rhombohedral Li$_{2}$BiNbO$_{6}$ in #148 / HSE06@PBE / theoretical VBM–CBM gap 2.98 eV
W2Se3S in Cm / GFN1-xTB (tight binding) / V/N 18.2 Å³/atom
monoclinic Ge$_{3}$C in #10, -1.2% biaxial strain parallel to (001) / DFT-r2SCAN / lattice constant a 5.938 Å / b lattice parameter 3.573 Å / c 6.513 Å / mass density 5.527 g/cm³ / average distance from each atom to its closest neighbor 2.010 Å / shortest C–neighbor distance in the first coordination shell 1.512 Å
rhombohedral Bi in R-3m, -3% uniaxial strain along [1-100] / AM05 / V/N 34.5 Å³/atom; vs lab value: unstrained Bi (R-3m): volume = 35.07 Å³/atom (78 K, diffraction)